crystal, symmetry, system, experiment, theory, remark, result
cubic ordered Mg0.25Cd0.75O, No. 215, -, -, HSE06, -, calculated Eg (direct) 1.83 eV; density 5.86 g cm⁻³; E_hull (compound itself excluded from the hull) 61 meV/atom
Er3CuAl3Si2, P-62m, (21-31) surface, -, r2SCAN, -, surface energy γ 1.42 J/m²
X2-Y2SiO5, C2/c, Bi on Si's site, -, the study of a defect in HSE06 (with r2SCAN's lattice and size correction), -, donor level below the CBM (HSE06) 4.18 eV; defect acceptor ionization energy EA − EV calculated with HSE06 2.79 eV; HSE06-calculated depth ΔE of the deepest defect level from the closer of Ec and Ev 2.79 eV
LaPt2Ge2, P4/nmm, (101) surface, -, r2SCAN+rVV10, -, work function Φ 3.17 eV
triclinic YPm15Se8O48, No. 1, -, -, r2SCAN, 4f moments left out, magnetic moment 0.00 μB/atom
monoclinic ordered NdTe0.2Se0.8, No. 12, -, -, r2SCAN+rVV10, -, E_form -2.04 eV per atom
hexagonal BeNi3Ti2(21-30) surface, No. 194, -, -, r2SCAN, -, surface energy γ 2.52 J/m²
orthorhombic Mn3Ba4O10, No. 64, -, "ordered moment = 2.23 μB (orthorhombic, zigzag chains of face-sharing trimers, powder, for Mn, neutron diffraction)", HSE06, -, max. atomic moment 2.55 Bohr magnetons; magnetization 0.00 T; energy change from FM to the most stable non-FM ordering -26 meV per magnetic atom
monoclinic CsAsSe3, No. 4, -, -, r2SCAN+rVV10, -, G 9 GPa; E-modulus 23 GPa
orthorhombic InSbSe, No. 62, -, -, HSE06, -, calculated bandgap energy 1.18 eV
cubic MnTe, No. 216, -, MnTe (P63/mmc): volume = 25.20 Å³/atom (diffraction), r2SCAN+rVV10, -, atomic volume 30.9 A^3/atom
delta′-NbN(10-10) surface, No. 194, -, NbN (phase not stated): work function = 3.92 eV, r2SCAN, -, work function Φ 3.66 eV
triclinic Ag2HfP2O8, No. 2, NSP calculation, -, r2SCANh, -, E_form -2.30 eV per atom
orthorhombic Ru8La3B6(111) surface, No. 69, -, -, r2SCAN, "on (111), with the saddle 0.85 eV below the gas", r²SCAN barrier height Eb for dissociative chemisorption of gaseous H2O 0.00 eV
orthorhombic AlZr4N2(130) surface, No. 63, -, -, RPBE, -, RPBE-calculated adsorption energy E_ads for CO -2.265 eV
tetragonal IrCsO4, No. 88, -, -, r2SCAN, -, max. atomic moment 0.56 Bohr magnetons; magnetization 0.00 T; energy change from FM to the most stable non-FM ordering -2 meV per magnetic atom